Simulation summary

Y31NbAg32 (Im-3m) by DFT (r2SCAN) -> bulk elastic modulus 73 GPa
MnSn2 (#140) by DFT (r2SCAN) -> bulk elastic modulus 56 GPa
InSnSb (#156) by r2SCAN+rVV10 -> bulk elastic modulus 43 GPa
Mn10Pb3Si3 (Cm) by DFT (r2SCAN) -> bulk elastic modulus 57 GPa
ZrV2Ga4 (#139) by r2SCAN+rVV10 -> bulk elastic modulus 130 GPa
ScO (#59) by DFT (PBEsol) -> bulk elastic modulus 132 GPa
Ba8Ca8Mo7TeF56 (#1) by r2SCAN+U -> bulk elastic modulus 47 GPa
LaGaOS2 (#57) by r2SCAN+rVV10 -> bulk elastic modulus 89 GPa
Hf2Zr6N (P-3m1) by DFT (r2SCAN) -> bulk elastic modulus 112 GPa
TiNbFe4 (P-3m1) by DFT (PBEsol) -> bulk elastic modulus 225 GPa
corundum-type In2S3 by DFT (r2SCAN) -> bulk elastic modulus 83 GPa; vs observed: In2S3 (I41/amd): bulk modulus 57 GPa (powder, 300 K, synchrotron X-ray diffraction in a diamond anvil cell)
Ta8Mo (#139) by DFT (r2SCAN) -> bulk elastic modulus 210 GPa
NaMnCrF6 (#150) by r2SCAN+U -> bulk elastic modulus 59 GPa
Li5Mn6O12 (#1) by r2SCAN+U -> bulk elastic modulus 103 GPa
BaSrMgSi2O7 (#4) by DFT (r2SCAN) -> bulk elastic modulus 92 GPa
GdYFe2O6 (#26) by DFT (r2SCAN) -> bulk elastic modulus 192 GPa